Calculated properties

NbReS2Te2 in P-6m2, at 4 GPa by LDA => density of states within about 0.2 eV of the Fermi energy 0.959 states/eV per atom
Ge2Sn9C in P3m1, no. 156 by PBEsol => ΔEf 0.32 eV atom⁻¹
SnSi5 in P31m, no. 157 by PBE => min. optical phonon freq. at Γ (imag. as negative) 75.88 cm-1
Ru2SrBaO6 in Amm2, no. 38 by MACE-MPA-0 (machine-learned potential) => bulk modulus B 144 GPa
In2B2N3P in Pmm2, no. 25 by PBE => density of states within about 0.2 eV of the Fermi energy 0.411 states/eV per atom
MoWSe4, 2D sheet, biaxial in-plane strain ε = +0.8% by GFN1-xTB (tight binding) => harmonic mean of the directional hole effective masses 0.951 m_0, energy relative to the unstrained structure 1.350 meV per atom, mean normal membrane stress (tension positive) 0.835 N/m
GaBNAs in P-6m2, no. 187 by HSE06@PBE => calculated lowest direct band-gap energy E_dir 1.087 eV
HfIn2CdO6 in P-6m2, no. 187, same cell size and shape as MgIn2HfO6 by PBE => calculated band-gap energy 0.00 eV
Ag2NiSn in Pmm2, +3% biaxial strain in the (001) plane by PBEsol => cell parameter a 4.679 angstrom, lattice parameter b 6.080 angstrom, c-axis lattice parameter 4.636 angstrom, D_calc 9.900 g/cc, average nearest-neighbor distance ⟨dNN⟩ 2.738 angstrom, shortest center-to-vertex distance in the Ni coordination polyhedron 2.748 angstrom
Sb4As3I3 in Cm, no. 8, uniaxial strain ∥ [001]: +3% by PBE+D3(BJ) => cell parameter a 20.78 angstrom, lattice parameter b 4.051 angstrom, c-axis lattice parameter 7.264 angstrom, D_calc 5.969 g/cc, average nearest-neighbor distance ⟨dNN⟩ 2.862 angstrom, shortest center-to-vertex distance in the I coordination polyhedron 3.052 angstrom
vacancy-ordered double perovskite PtCs2Cl6 by PBEsol => atomic volume 29.4 Å^3/atom [lab value: volume = 29.35 Å³/atom (diffraction)]
Zn2CdMgO4 in Pm, no. 6, uniaxial strain ∥ [001]: -1% by LDA => harmonic mean of the directional hole effective masses 0.557 m_0, energy relative to the unstrained structure 0.422 meV per atom, uniaxial stress (tension positive) -0.995 GPa